DFT results

Task: estimate the HISS result for rhombohedral ScIn₃AlN₅ [R3m].
Answer: calculated lowest direct bandgap 2.207 eV and orientationally averaged effective hole mass (harmonic average) 0.617 m₀

Q: What does sX-LDA give for orthorhombic MgCdPb₂O₄ [Pmm2]?
A: The calculated lowest direct bandgap is 2.280 eV and the median optical excitation energy is 5.780 eV.

When InP (P63mc) is measured, the band gap is 1.42 eV (nanostructure, 300 K, photoluminescence).
Task: estimate the RS-DDH result for wurtzite InP [P6₃mc] (-2.4% biaxial strain in the (10-10) plane, other dimensions held).
Answer: calculated lowest direct bandgap 1.519 eV

Task: estimate the mBJ result for tetragonal CaMoS₄ [I4₁/a].
Answer: calculated lowest direct bandgap 1.013 eV

Task: estimate the AM05 result for cubic Sr₄Ga₆O₁₂S [I4̄3m].
Answer: calculated lowest direct bandgap 2.570 eV

Q: What does PBEsol give for monoclinic Ba₄Au₂AsP [P2/m]?
A: The calculated lowest direct bandgap is 0.542 eV.

Q: What does PBEsol give for Sr2Sc2Se5 [Ima2]?
A: The calculated lowest direct bandgap is 1.164 eV.

Task: estimate the r2SCAN+rVV10 result for monoclinic CoI₃ [C2/m] (+1.6% uniaxial strain along [010], other dimensions held).
Answer: calculated lowest direct bandgap 0.990 eV

Q: What does HSE06 give for monoclinic Ag₂YGaGeO₆ [C2] (on the lattice of Ag2InGaGeO6)?
A: The calculated lowest direct bandgap is 2.971 eV and the median optical excitation energy is 9.594 eV.

Task: estimate the HSE06 result for K2SrTa2O7 [I4/mmm].
Answer: calculated lowest direct bandgap 4.131 eV and orientationally averaged effective hole mass (harmonic average) 1.900 m₀

Q: What does HSE06 give for rhombohedral CdGa₄Sb₄Se [R3m] (+1.6% biaxial strain in the (0001) plane)?
A: The calculated lowest direct bandgap is 0.659 eV, the strain energy is 4.859 meV per atom and the ⟨σ∥⟩ (tension positive) is 1.796 GPa.

Q: What does HSE06 give for trigonal InAlWO₆ [P3̄1c]?
A: The calculated lowest direct bandgap is 4.249 eV.

Task: estimate the SG4 result for rhombohedral RaPtCl₆ [R3̄m].
Answer: calculated lowest direct bandgap 1.642 eV

Q: What does HSE06+D3(BJ) give for monoclinic Hf₃Ti₂S₅Se₅ [Cm] (-1% biaxial strain in the (010) plane)?
A: The calculated lowest direct bandgap is 0.719 eV.

Q: What does r²SCAN give for tetragonal Cu₂BiScSe₄ [I4̄2m]?
A: The calculated lowest direct bandgap is 1.353 eV.

Task: estimate the DD-r2SCANH result for SeBr3 [Cm].
Answer: calculated lowest direct bandgap 2.898 eV